First-principles data

ilmenite NaBiO3 (space group R-3) was studied in r²SCAN, where its r2SCAN-BTE κ_l ∥ a at 300 K equals 6.48 W m-1 K-1, its r2SCAN lattice thermal conductivity κ_L in the b direction at 300 K from the phonon Boltzmann equation equals 6.48 W m-1 K-1, its c-axis κ_lat at 300 K from first-principles Boltzmann transport (r²SCAN) equals 2.39 W m-1 K-1, its phonon mean-free-path at a normalised accumulated thermal conductivity of 0.5 at 300 K (Peierls–Boltzmann equation, r²SCAN) equals 32.9 nm, its κ_L (avg., isotopically pure, 300 K, r2SCAN-BTE) equals 5.12 W m-1 K-1 and its four-phonon scattering rate of heat-carrying phonons normalized to their total rate at 300 K (Boltzmann equation, r2SCAN functional) equals 8.0 %.
Within r²SCAN, BaCaSn (space group Pnma) is found to have a r2SCAN-BTE κ_l ∥ a at 300 K of 1.50 W m-1 K-1, a r2SCAN lattice thermal conductivity κ_L in the b direction at 300 K from the phonon Boltzmann equation of 1.78 W m-1 K-1, a c-axis κ_lat at 300 K from first-principles Boltzmann transport (r²SCAN) of 1.50 W m-1 K-1, a phonon mean-free-path at a normalised accumulated thermal conductivity of 0.5 at 300 K (Peierls–Boltzmann equation, r²SCAN) of 26.1 nm, a κ_L (avg., isotopically pure, 300 K, r2SCAN-BTE) of 1.61 W m-1 K-1 and a four-phonon scattering rate of heat-carrying phonons normalized to their total rate at 300 K (Boltzmann equation, r2SCAN functional) of 11.0 %.
Within r²SCAN, Ga2GeS (space group I-42d) is found to have a r2SCAN-BTE κ_l ∥ a at 300 K of 9.34 W m-1 K-1, a r2SCAN lattice thermal conductivity κ_L in the b direction at 300 K from the phonon Boltzmann equation of 9.34 W m-1 K-1, a c-axis κ_lat at 300 K from first-principles Boltzmann transport (r²SCAN) of 9.41 W m-1 K-1, a phonon mean-free-path at a normalised accumulated thermal conductivity of 0.5 at 300 K (Peierls–Boltzmann equation, r²SCAN) of 108.5 nm, a κ_L (avg., isotopically pure, 300 K, r2SCAN-BTE) of 9.52 W m-1 K-1 and a four-phonon scattering rate of heat-carrying phonons normalized to their total rate at 300 K (Boltzmann equation, r2SCAN functional) of 7.8 %.
Within r2SCAN+rVV10, ZnAs (space group Pbca) is found to have a r2SCAN-BTE κ_l ∥ a at 300 K of 3.12 W m-1 K-1, a r2SCAN lattice thermal conductivity κ_L in the b direction at 300 K from the phonon Boltzmann equation of 3.65 W m-1 K-1, a c-axis κ_lat at 300 K from first-principles Boltzmann transport (r²SCAN) of 3.77 W m-1 K-1, a phonon mean-free-path at a normalised accumulated thermal conductivity of 0.5 at 300 K (Peierls–Boltzmann equation, r²SCAN) of 97.8 nm, a κ_L (avg., isotopically pure, 300 K, r2SCAN-BTE) of 3.53 W m-1 K-1 and a four-phonon scattering rate of heat-carrying phonons normalized to their total rate at 300 K (Boltzmann equation, r2SCAN functional) of 8.7 %. In experiments on it, the thermal conductivity is 2 W/(m K) (295 K, total conductivity measured at 2-400 K).
Mg3ZnS4 (space group P-43m) was studied in r²SCAN, where its r2SCAN-BTE κ_l ∥ a at 300 K equals 17.75 W m-1 K-1, its r2SCAN lattice thermal conductivity κ_L in the b direction at 300 K from the phonon Boltzmann equation equals 17.75 W m-1 K-1, its c-axis κ_lat at 300 K from first-principles Boltzmann transport (r²SCAN) equals 17.75 W m-1 K-1, its phonon mean-free-path at a normalised accumulated thermal conductivity of 0.5 at 300 K (Peierls–Boltzmann equation, r²SCAN) equals 70.5 nm, its κ_L (avg., isotopically pure, 300 K, r2SCAN-BTE) equals 18.68 W m-1 K-1 and its four-phonon scattering rate of heat-carrying phonons normalized to their total rate at 300 K (Boltzmann equation, r2SCAN functional) equals 8.8 %.
Ge(SO4)2 (space group C2/c) was studied in r2SCAN+rVV10, where its r2SCAN-BTE κ_l ∥ a at 300 K equals 2.86 W m-1 K-1, its r2SCAN lattice thermal conductivity κ_L in the b direction at 300 K from the phonon Boltzmann equation equals 1.05 W m-1 K-1, its c-axis κ_lat at 300 K from first-principles Boltzmann transport (r²SCAN) equals 6.69 W m-1 K-1, its phonon mean-free-path at a normalised accumulated thermal conductivity of 0.5 at 300 K (Peierls–Boltzmann equation, r²SCAN) equals 11.9 nm, its κ_L (avg., isotopically pure, 300 K, r2SCAN-BTE) equals 2.84 W m-1 K-1 and its four-phonon scattering rate of heat-carrying phonons normalized to their total rate at 300 K (Boltzmann equation, r2SCAN functional) equals 21.5 %.
Within r²SCAN, Na4SnGe2S6 (space group C2) is found to have a r2SCAN-BTE κ_l ∥ a at 300 K of 0.69 W m-1 K-1, a r2SCAN lattice thermal conductivity κ_L in the b direction at 300 K from the phonon Boltzmann equation of 0.62 W m-1 K-1, a c-axis κ_lat at 300 K from first-principles Boltzmann transport (r²SCAN) of 1.03 W m-1 K-1, a phonon mean-free-path at a normalised accumulated thermal conductivity of 0.5 at 300 K (Peierls–Boltzmann equation, r²SCAN) of 8.3 nm, a κ_L (avg., isotopically pure, 300 K, r2SCAN-BTE) of 0.77 W m-1 K-1 and a four-phonon scattering rate of heat-carrying phonons normalized to their total rate at 300 K (Boltzmann equation, r2SCAN functional) of 15.1 %.
LaSc3Te6 (space group P2_1/m) was studied in r2SCAN+rVV10, where its r2SCAN-BTE κ_l ∥ a at 300 K equals 1.22 W m-1 K-1, its r2SCAN lattice thermal conductivity κ_L in the b direction at 300 K from the phonon Boltzmann equation equals 2.69 W m-1 K-1, its c-axis κ_lat at 300 K from first-principles Boltzmann transport (r²SCAN) equals 1.72 W m-1 K-1, its phonon mean-free-path at a normalised accumulated thermal conductivity of 0.5 at 300 K (Peierls–Boltzmann equation, r²SCAN) equals 21.4 nm, its κ_L (avg., isotopically pure, 300 K, r2SCAN-BTE) equals 1.89 W m-1 K-1 and its four-phonon scattering rate of heat-carrying phonons normalized to their total rate at 300 K (Boltzmann equation, r2SCAN functional) equals 5.4 %.
Within r²SCAN, LaYO2(O2) (space group Cm) is found to have a r2SCAN-BTE κ_l ∥ a at 300 K of 9.22 W m-1 K-1, a r2SCAN lattice thermal conductivity κ_L in the b direction at 300 K from the phonon Boltzmann equation of 9.22 W m-1 K-1, a c-axis κ_lat at 300 K from first-principles Boltzmann transport (r²SCAN) of 6.97 W m-1 K-1, a phonon mean-free-path at a normalised accumulated thermal conductivity of 0.5 at 300 K (Peierls–Boltzmann equation, r²SCAN) of 33.3 nm, a κ_L (avg., isotopically pure, 300 K, r2SCAN-BTE) of 8.52 W m-1 K-1 and a four-phonon scattering rate of heat-carrying phonons normalized to their total rate at 300 K (Boltzmann equation, r2SCAN functional) of 4.5 %.
Within r²SCAN, MgHgSi2P4 (space group I-4) is found to have a r2SCAN-BTE κ_l ∥ a at 300 K of 7.29 W m-1 K-1, a r2SCAN lattice thermal conductivity κ_L in the b direction at 300 K from the phonon Boltzmann equation of 7.29 W m-1 K-1, a c-axis κ_lat at 300 K from first-principles Boltzmann transport (r²SCAN) of 7.21 W m-1 K-1, a phonon mean-free-path at a normalised accumulated thermal conductivity of 0.5 at 300 K (Peierls–Boltzmann equation, r²SCAN) of 207.0 nm, a κ_L (avg., isotopically pure, 300 K, r2SCAN-BTE) of 7.36 W m-1 K-1 and a four-phonon scattering rate of heat-carrying phonons normalized to their total rate at 300 K (Boltzmann equation, r2SCAN functional) of 14.2 %.
Within r²SCAN, Mg2GeO4 (space group Fd-3m) is found to have a r2SCAN-BTE κ_l ∥ a at 300 K of 34.25 W m-1 K-1, a r2SCAN lattice thermal conductivity κ_L in the b direction at 300 K from the phonon Boltzmann equation of 34.25 W m-1 K-1, a c-axis κ_lat at 300 K from first-principles Boltzmann transport (r²SCAN) of 34.25 W m-1 K-1, a phonon mean-free-path at a normalised accumulated thermal conductivity of 0.5 at 300 K (Peierls–Boltzmann equation, r²SCAN) of 116.6 nm, a κ_L (avg., isotopically pure, 300 K, r2SCAN-BTE) of 35.78 W m-1 K-1 and a four-phonon scattering rate of heat-carrying phonons normalized to their total rate at 300 K (Boltzmann equation, r2SCAN functional) of 2.6 %.
Within r2SCAN+rVV10, CrSI (space group Pmmn) (remark: without scattering by spins) is found to have a r2SCAN-BTE κ_l ∥ a at 300 K of 14.94 W m-1 K-1, a r2SCAN lattice thermal conductivity κ_L in the b direction at 300 K from the phonon Boltzmann equation of 11.09 W m-1 K-1, a c-axis κ_lat at 300 K from first-principles Boltzmann transport (r²SCAN) of 0.98 W m-1 K-1, a κ_L (avg., isotopically pure, 300 K, r2SCAN-BTE) of 9.08 W m-1 K-1 and a vdW-corrected r2SCAN phonon thermal conductivity κ_ph in the direction of best heat conduction at 300 K of 14.9 W m-1 K-1.
EuGd3S4 (space group Pmmm) was studied in r²SCAN (remark: without scattering by electrons or spins; metallic, and in good metals electrons carry most of the heat; the lattice part leaves out scattering by electrons, so may be too high), where its r2SCAN-BTE κ_l ∥ a at 300 K equals 60.26 W m-1 K-1, its r2SCAN lattice thermal conductivity κ_L in the b direction at 300 K from the phonon Boltzmann equation equals 58.51 W m-1 K-1, its c-axis κ_lat at 300 K from first-principles Boltzmann transport (r²SCAN) equals 53.68 W m-1 K-1, its κ_L (avg., isotopically pure, 300 K, r2SCAN-BTE) equals 63.00 W m-1 K-1 and its largest principal value of the r2SCAN BTE lattice thermal conductivity tensor at 300 K equals 60.26 W m-1 K-1.
Within r²SCAN, Na2ZnSiO4 (space group Pc) is found to have a r2SCAN-BTE κ_l ∥ a at 300 K of 5.12 W m-1 K-1, a r2SCAN lattice thermal conductivity κ_L in the b direction at 300 K from the phonon Boltzmann equation of 4.19 W m-1 K-1, a c-axis κ_lat at 300 K from first-principles Boltzmann transport (r²SCAN) of 5.82 W m-1 K-1, a phonon mean-free-path at a normalised accumulated thermal conductivity of 0.5 at 300 K (Peierls–Boltzmann equation, r²SCAN) of 55.1 nm, a κ_L (avg., isotopically pure, 300 K, r2SCAN-BTE) of 5.36 W m-1 K-1 and a four-phonon scattering rate of heat-carrying phonons normalized to their total rate at 300 K (Boltzmann equation, r2SCAN functional) of 10.0 %.
RbCuHfTe3 (space group P2_1/m) was studied in r²SCAN, where its r2SCAN-BTE κ_l ∥ a at 300 K equals 0.31 W m-1 K-1, its r2SCAN lattice thermal conductivity κ_L in the b direction at 300 K from the phonon Boltzmann equation equals 0.75 W m-1 K-1, its c-axis κ_lat at 300 K from first-principles Boltzmann transport (r²SCAN) equals 0.34 W m-1 K-1, its phonon mean-free-path at a normalised accumulated thermal conductivity of 0.5 at 300 K (Peierls–Boltzmann equation, r²SCAN) equals 3.6 nm, its κ_L (avg., isotopically pure, 300 K, r2SCAN-BTE) equals 0.49 W m-1 K-1 and its four-phonon scattering rate of heat-carrying phonons normalized to their total rate at 300 K (Boltzmann equation, r2SCAN functional) equals 36.4 %.
ZnIn2GeN4 (space group I-42m) was studied in r²SCAN, where its r2SCAN-BTE κ_l ∥ a at 300 K equals 38.90 W m-1 K-1, its r2SCAN lattice thermal conductivity κ_L in the b direction at 300 K from the phonon Boltzmann equation equals 38.90 W m-1 K-1, its c-axis κ_lat at 300 K from first-principles Boltzmann transport (r²SCAN) equals 38.94 W m-1 K-1, its phonon mean-free-path at a normalised accumulated thermal conductivity of 0.5 at 300 K (Peierls–Boltzmann equation, r²SCAN) equals 205.9 nm, its κ_L (avg., isotopically pure, 300 K, r2SCAN-BTE) equals 40.25 W m-1 K-1 and its four-phonon scattering rate of heat-carrying phonons normalized to their total rate at 300 K (Boltzmann equation, r2SCAN functional) equals 4.4 %.